Simulation summary

* hexagonal Laves phase YOs₂, +3.6% biaxial strain in the (0001) plane: PET-OMAD-S (machine-learned potential) mean atomic volume 18.0 Å³ per atom
* MgCd₂ZnTe₄ [R3m], R3m order with 30% unlike pairs: r2SCAN meta-GGA ΔEf -0.67 eV per atom
* Cu2MnSnS4 [Fmm2]: r2SCAN meta-GGA hole eff. mass (directional harmonic avg.) 0.385 mₑ, G_Hill 25.44 GPa, aggregate Young's modulus Y (VRH) 68.37 GPa, largest on-site spin moment 4.298 μ_B, isotropic Poisson ratio (VRH) 0.344, longitudinal sound velocity vl (polycrystalline) 4.935 km/s [experiment: Cu2MnSnS4 (I-42m): ordered moment = 4.28 μB (for Mn, at 2 K, by neutron diffraction, on a single crystal)]
* MgCu₂GeTe₄ [Fmm2]: HSE06 hybrid DFT calculated energy band gap 0.88 eV